We ran GGA-PBE on zinc phosphide (Zn3P2) (Ia-3, No. 206) (+1% equibiaxial strain in (001)) and found that its ρ is 4.508 g/cm³, its average distance from each atom to its closest neighbor is 2.385 Å, its shortest center-to-vertex distance in the Zn coordination polyhedron is 2.370 Å, its distance from zinc to the furthest atom in its first coordination sphere is 2.732 Å and its out-of-plane strain normal to (001) is -0.968 %. As measured, unstrained Zn3P2 (P42/nmc) has a density of 4.55 g/cm³ (288 to 298 K).
When H12CuSnN2O6 (P-1, No. 2) (+1.5% equibiaxial strain in (100)) is calculated with PET-OMat-S+D3(BJ) (machine-learned potential), the mean atomic volume is 7.8 Å3/atom. Measurements on unstrained H12CuSnN2O6 (P-1) find a volume of 7.88 Å³/atom (diffraction).
When cobalt aluminide (CoAl) (P213, No. 198) (uniaxial strain ∥ [001]: +1%) is calculated with r²SCAN (remark: doubtful: the gap is so narrow that the bands may be crossed or inverted), the calculated smallest valence-to-conduction band gap at the same k-point is 0.053 eV.
We ran LAK on ZnSbAsO (P4/nmm, No. 129) (under 12 GPa) and found that its electronic DOS in a window of about ±0.2 eV centered on the Fermi energy is 0.048 states/eV per atom.
We ran PET-MAD-S 1.6 (machine-learned potential) on half-Heusler LiInSn and found that its formation energy is -0.31 eV/atom.
We ran GGA-PBEsol on CoCu3 (Pmm2, No. 25) and found that its mean ρ0 × λ over crystal directions is 7.448 10⁻¹⁶ Ω m², its VRH Poisson's ratio is 0.336, its longitudinal acoustic velocity (polycrystalline average) is 5.348 km s⁻¹, its speed of sound (shear waves, polycrystal) is 2.657 km s⁻¹ and its Debye temperature derived from elastic moduli is 397.8 K.
We ran GGA-PBEsol on TiGe (R-3m, No. 166) and found that its electronic DOS in a window of about ±0.2 eV centered on the Fermi energy is 0.888 states/eV per atom.
When MgCd2ZnS4 (P3m1) is calculated with LDA (remark: doubtful: it includes the strain energy of another functional's geometry), the formation energy is -0.92 eV/atom.
When AlGa2PAs2 (Imm2) is calculated with GFN1-xTB (tight binding), the Debye temperature derived from elastic moduli is 322.5 K.
When Sc2ZnSi (P4/mmm, No. 123) (under 3 GPa) is calculated with GGA-PBEsol, the lattice parameter a is 3.304 Å, the unit cell dimension c is 6.233 Å, the ρ is 4.475 g/cm³, the average distance from each atom to its closest neighbor is 2.805 Å, the shortest center-to-vertex distance in the Si coordination polyhedron is 2.801 Å and the distance from silicon to the furthest atom in its first coordination sphere is 3.304 Å.
When Mo2SbS2 (P21/m, No. 11) is calculated with RPBE, the electronic DOS in a window of about ±0.2 eV centered on the Fermi energy is 0.328 states/eV per atom.
We ran GGA-PBE on Ge2BiAsTe5 (P3m1, No. 156) (ordering with P3m1 symmetry, 40% of pairs unlike) (remark: doubtful: it includes the strain energy of another functional's geometry) and found that its energy measured from that of the P3m1 ordering with an unlike-pair fraction of 20% is 5.571 meV per atom.
When α-CsCl (Pm-3m) (-1.5% biaxial strain in the (111) plane) is calculated with B3PW91, the calculated E_gap is 7.21 eV. As measured, unstrained CsCl (Pm-3m) has a band gap of 8.3 eV.
When In4TeSeS2 (P3m1, No. 156) is calculated with PET-MAD-S 1.6+D3(BJ) (machine-learned potential), the mean atomic volume is 29.0 Å3/atom.
When KBiPb2O6 (I-42m) is calculated with GGA-PBEsol, the mean atomic volume is 14.7 Å3/atom.
We ran AM05 on YSc2BN4 (Cm) (at 6 GPa) and found that its electron band mass is 0.72 m_e.
We ran WC on a two-dimensional crystal of Zn2SSe (remark: without LO-TO splitting) and found that its highest phonon wavenumber at q = 0 (without LO–TO splitting) is 271 cm^-1.
When Ca3SnI8 (P3m1, No. 156) (biaxially strained by +1% in the (0001) plane, cell otherwise fixed) is calculated with rev-vdW-DF2 (remark: doubtful), the harmonic mean of the directional hole effective masses is 2.307 m_e.
When K2NiF4-type potassium tetrafluorocobaltate(II) is calculated with r²SCAN, the total magnetic moment per atom is 0.43 μ_B/atom.
We ran GGA-PBEsol on ZrNb7 (P2/m, No. 10) (biaxially strained by -2.25% in the (100) plane, cell otherwise fixed) and found that its average distance from each atom to its closest neighbor is 2.745 Å, its shortest center-to-vertex distance in the Nb coordination polyhedron is 2.719 Å and its distance from niobium to the furthest atom in its first coordination sphere is 3.301 Å.
We ran GGA-PBEsol on W2MoO9 (Cmmm) (+1.2% biaxial strain in the (001) plane) and found that its E(ε) − E(0) is 5.620 meV per atom and its average in-plane stress (tensile positive) is 5.290 GPa.
When RuO2 (Fm-3m) is calculated with GFN1-xTB (tight binding), the energy difference ΔE with respect to the Pa-3 phase is 263.5 meV per atom.
We ran optB88-vdW on MoSSe (P-6m2, No. 187) (uniaxial strain ∥ [11-20]: -1.5%) and found that its harmonic mean of the directional hole effective masses is 0.821 m_e.
When HfZrTi2Si8 (Cm) (+0.8% biaxial strain in the (001) plane) is calculated with PET-OMAD-S (machine-learned potential), the mean atomic volume is 15.2 Å3/atom.
We ran GGA-PBE on BaSrIrO4 (I4mm, No. 107) (uniaxial [100] strain of -4.5%, laterally clamped) and found that its electronic DOS in a window of about ±0.2 eV centered on the Fermi energy is 0.360 states/eV per atom and its σ (uniaxial, tension positive) is -9.934 GPa.
We ran LDA on Cs2AlGaS4 (C2, No. 5) (biaxially strained by +2.4% in the (001) plane, cell otherwise fixed) and found that its calculated E_gap is 2.81 eV.
We ran GGA-PBE on a two-dimensional crystal of SnSb2Te4 (+1.5% in-plane biaxial strain) and found that its calculated E_gap is 0.52 eV.
When Y4Pd4AlBi (P4/m, No. 83) (uniaxial strain ∥ [100]: +1.5%) is calculated with PW91 (remark: doubtful), the E(ε) − E(0) is 1.380 meV per atom.
When La2RuAlO6 (P4/mmm, No. 123) is calculated with r²SCAN, the formation energy is -2.92 eV/atom.
We ran PBE+U on Na2FeSe2O8 (C2/c) and found that its maximum site-projected spin moment is 3.770 μ_B.
When MnFePd6 (Fm-3m) is calculated with GGA-PBE, the electronic DOS in a window of about ±0.2 eV centered on the Fermi energy is 0.794 states/eV per atom, the spin polarisation in the vicinity of the Fermi level is -19.71 % and the maximum site-projected spin moment is 3.765 μ_B.
We ran HSEsol on a two-dimensional crystal of CrAsSe4 (-1.5% in-plane biaxial strain) (remark: doubtful: this k-mesh is coarse for a metal) and found that its work function is 5.79 eV.